Q: What does WC give for GaBP2 in R3m?
A: The effective mass of electrons is 0.32 m_e.

Q: What does PBE give for BaO₆PbZr₂ in Pmm2 (under uniaxial strain of +1.6% in the [001] direction) (remark: doubtful)?
A: The hole eff. mass (directional harmonic avg.) is 1.820 m_e.

Task: estimate the PBEsol result for Co₂Pd in C2/c.
Answer: Co-site bond length averaged over the 12 nearest neighbours 2.561 Å

Q: What does PET-MAD-S 1.6 (machine-learned potential) give for GeSi₅TiW₂ in I4mm?
A: The atomic volume is 13.8 Å³/atom.

Task: estimate the PBE+D3 result for a sheet of MgZnCl4.
Answer: ionization potential (IP) 8.02 eV

Task: estimate the BLYP result for AgAlPtRu₂ in I4mm.
Answer: electronic density of states near the Fermi level (within about 0.2 eV) 1.131 states/eV per atom

Q: What does PBE give for As₂AuCo in P3̄m1 (biaxial ε∥ = +1.5%, (101̄0) plane)?
A: The electronic density of states near the Fermi level (within about 0.2 eV) is 0.744 states/eV per atom, the mean magnitude of the group velocity on the Fermi surface is 3.813 10⁵ m/s, the strain-induced change in total energy is 3.155 meV/atom and the average in-plane normal stress (+ tensile, − compressive) is 1.886 GPa.

Q: What does MACE-MPA-0 (machine-learned potential) give for ordered In₀.₅Ga₀.₃₇₅Sc₀.₁₂₅N in Pm?
A: The VRH shear modulus G is 56.59 GPa and the Young's modulus (Voigt–Reuss–Hill average) is 146.8 GPa.

Q: What does PBEsol give for ordered Hf₀.₅Zr₀.₅SiO₄ in I4̄m2?
A: The formation energy is -3.29 eV/atom.

Q: What does vdW-DF give for FNbP in Cmmm (under uniaxial strain of -3.6% in the [010] direction)?
A: The electronic density of states near the Fermi level (within about 0.2 eV) is 0.489 states/eV per atom.

Q: What does PBEsol give for AuBi₂PdSn₆ in P2?
A: The atomic volume is 25.2 Å³/atom.

Task: estimate the HSE06@PBE result for ordered InGa₀.₅Al₀.₅O₃ in P6̄m2 (biaxial ε∥ = -4.5%, (0001) plane).
Answer: calculated band gap 3.54 eV

Q: What does r2SCAN give for B2 RuAl in Pm-3m (-2.4% biaxial strain in the (001) plane)?
A: The atomic volume is 13.0 Å³/atom.
When unstrained RuAl (Pm-3m) is measured, the volume is 13.39 Å³/atom (diffraction).

Task: estimate the HSE06@PBE result for a two-dimensional (2D) nanosheet of Te₂W (uniaxially strained by -3% along a shortest lattice vector) (remark: doubtful: the step to a band edge, which was taken from another method's bands, may not hold here).
Answer: calculated smallest direct gap 1.943 eV

Task: estimate the SevenNet-l3i5 (machine-learned potential) result for FeGe₄Mn in I422 (biaxial ε∥ = +2%, (100) plane).
Answer: strain-induced change in total energy 5.674 meV/atom and average in-plane normal stress (+ tensile, − compressive) 3.006 GPa

Q: What does PBE+D3(BJ) give for O₂SnZn in Pm?
A: The Zn-site bond length averaged over the 4 nearest neighbours is 2.066 Å.

Q: What does GFN1-xTB (tight binding) give for 2H-CSi in P6₃mc?
A: The calculated smallest direct gap is 4.221 eV.
In the lab, CSi (cubic, F-43m) shows a smallest direct gap of 6.0 eV (300 K).

Task: estimate the BLYP result for HIMn in P6₃/mmc.
Answer: net magnetization 1.64 μ_B/atom

Q: What does TPSS give for ordered Sn₀.₄₃₇₅Ge₀.₁₂₅Si₀.₄₃₇₅ in P3m1 (at a pressure of 3 GPa)?
A: The electronic density of states near the Fermi level (within about 0.4 eV) is 0.163 states/eV per atom.

Q: What does r2SCAN give for ordered Cd₀.₂Hg₀.₄Zn₀.₄S in Imm2 (biaxial ε∥ = +0.75%, (010) plane)?
A: The effective mass of electrons is 0.12 m_e.

Q: What does PBEsol give for a two-dimensional (2D) nanosheet of Se₄TaW (biaxial strain ε∥ = +1.5%)?
A: The work function φ is 5.40 eV.

Q: What does rev-vdW-DF2 give for Pb4S2SeTe in Pm (+1.5% biaxial strain in the (100) plane)?
A: The strain-induced change in total energy is 2.309 meV/atom and the average in-plane normal stress (+ tensile, − compressive) is 0.815 GPa.

Q: What does PBEsol give for Cr6RuIrN2 in P4/mmm?
A: The electronic density of states near the Fermi level (within about 0.2 eV) is 1.265 states/eV per atom.

Task: estimate the PBEsol result for h-NSc (under uniaxial strain of -2% in the [0001] direction) (remark: without LO-TO splitting).
Answer: highest-frequency Γ mode without LO–TO splitting 527 1/cm
In the lab, NSc (Fm-3m) shows a highest zone-centre phonon of 340.7 cm⁻¹ (film, spectroscopic ellipsometry).